DFT results

At the revPBE level, GaYBa2Te5 [Cmc2_1, no. 36] shows a lattice parameter a of 4.536 Å, a b of 20.957 Å and a unit-cell parameter c of 14.394 Å. In experiments on GaYBa2Te5 (Cmc21), a = 4.441, b = 20.035, c = 14.053 Å (153 K, diffraction, on the paper's own axes).

At the OFR2 level, rock-salt SrSe shows a mean atomic volume of 29.9 Å³ per atom. When SrSe (Fm-3m) is measured, the volume is 30.23 Å³/atom (diffraction).

At the vdW-DF-cx level, beta-MnS shows a m_spin(Mn) of 3.75 μB. When it is measured, the ordered moment is 5 μB (β, zinc blende, for Mn).

At the HSEsol level, bcc W shows a rigidity modulus μ of the isotropic aggregate of 186 GPa, a Young's modulus of a randomly oriented polycrystal of 473 GPa, an orientation-averaged Poisson's ratio of 0.275, an elastic tensor component C11 of 619 GPa, an elastic tensor component C12 of 216 GPa and an elastic tensor component C13 of 216 GPa. As measured, W (Im-3m) has a shear modulus of 150 GPa (soft), a Young's modulus of 407 GPa (bcc, 298 K), a Poisson's ratio of 0.27 (298 K, typical handbook value, wrought metal), a C11 of 522.4 GPa (bcc, 298 K) and a C12 of 206 GPa (single crystal).

At the BEEF-vdW level, Na2CdGe2Se6 [Cc] shows a heat of formation of -0.62 eV/atom.

According to DFT (PBE), bowieite (Rh2S3) has a heat of formation of -0.49 eV/atom. As measured, it has a formation enthalpy of -262.47 kJ/mol, or -0.54406 eV/atom (298 K).

At the rev-vdW-DF2 level, CuSiO3·H2O [R-3, no. 148] shows a rigidity modulus μ of the isotropic aggregate of 39.2 GPa, a Young's modulus of a randomly oriented polycrystal of 103 GPa, an orientation-averaged Poisson's ratio of 0.311, an elastic tensor component C11 of 146 GPa, an elastic tensor component C12 of 68.4 GPa and an elastic tensor component C13 of 57.5 GPa.

According to r2SCANh, Bi12SiO20 [I23] has a mean atomic volume of 15.7 Å³ per atom. When Bi12SiO20 (I23) is measured, the volume is 15.63 Å³/atom (diffraction).

According to AM05, rock-salt CaTe [Fm-3m, no. 225] has a lattice parameter a of 6.325 Å. Experimentally, it has a = 6.356 Å (NaCl type, 298 K).

According to MS2, alpha-Bi2O3 [P2_1/c, no. 14] has a mean atomic volume of 16.3 Å³ per atom. As measured, it has a volume of 16.47 Å³/atom (diffraction).

According to r2SCAN0, C15 Al2Ca has a heat of formation of -0.34 eV/atom. Experiment gives it a formation enthalpy of -100 kJ/mol.

According to AFQMC, smithsonite (ZnCO3) (geometry optimized with r2SCAN) has a binding energy per atom relative to free atoms of 5.04 eV/atom.

According to r2SCANh, NaBa2Cu3S5 [C2/m] has a heat of formation of -1.25 eV/atom.

At the HSE06+D3 level, monazite LaPO4 shows a heat of formation of -3.26 eV/atom. As measured, it has a formation enthalpy of -1994 kJ/mol, or -3.445 eV/atom (powder, 298 K, oxide melt solution calorimetry).

According to r2SCAN+D3, CsCl-type IrZr has a lattice parameter a of 3.279 Å. Experimentally, it has a = 3.318 Å (B2).

According to optB88-vdW, rock-salt CdO has a lattice parameter a of 4.742 Å. Experiment gives it a = 4.7 Å.